First-principles data

Task: estimate the r2SCAN meta-GGA result for hcp Ca (space group P6₃/mmc, no. 194) (started as hcp).
Answer: resistivity–mean free path product in the basal plane 18.29 10⁻¹⁶ Ω m², out-of-plane (c-axis) ρλ product 14.35 10⁻¹⁶ Ω m² and structural energy difference ΔE relative to the fcc phase 6.47 meV atom⁻¹

Task: estimate the PET-MAD-S 1.6 (machine-learned potential) result for InScAl₂N₄ (space group R-3m, no. 166).
Answer: formation enthalpy -1.19 eV/atom

Task: estimate the r2SCAN meta-GGA result for TaAl₃ (space group P4/mmm, no. 123).
Answer: formation enthalpy -0.12 eV/atom
In experiments on TaAl3 (I4/mmm), the formation enthalpy is -95.3 kJ/mol (298 K, Knudsen effusion mass spectrometry).

Q: What does r2SCAN meta-GGA give for α-Cr?
A: The average volume per atom is 11.2 Å^3/atom.
In experiments on Cr (Im-3m), the volume is 11.99 Å³/atom (diffraction).

Q: What does DFT-LDA give for half-Heusler ZrCoSb?
A: The formation enthalpy is -0.80 eV/atom.

Q: What does HSE06@PBE give for MgGeN₂ (space group P3m1, no. 156) (-0.75% biaxial strain in the (0001) plane)?
A: The computed minimum direct band gap is 1.548 eV.
Experimentally, MgGeN2 (Pna21) has a band gap of 4.28 eV (film, optical transmittance).

Q: What does DFT (PBEsol) give for ordered Hf₀.₂₅Zr₀.₇₅N (space group P-6m2, no. 187)?
A: The unit cell dimension a is 3.155 Å, the unit-cell edge length c is 10.85 Å, the crystal density is 9.022 g cm⁻³ and the ⟨d_NN⟩ is 2.267 Å.

Q: What does DFT (PBEsol) give for C15 ZrW₂ (+1% biaxial strain in the (110) plane, other dimensions held)?
A: The mean density of states in a window of roughly ±0.2 eV centred on E_F is 0.467 states/eV per atom, the direction-averaged ω_p is 4.579 eV, the product of resistivity and electron mean free path, averaged over directions is 14.70 10⁻¹⁶ Ω m², the E_strain is 5.685 meV atom⁻¹ and the average in-plane normal stress (+ tensile, − compressive) is 4.904 GPa.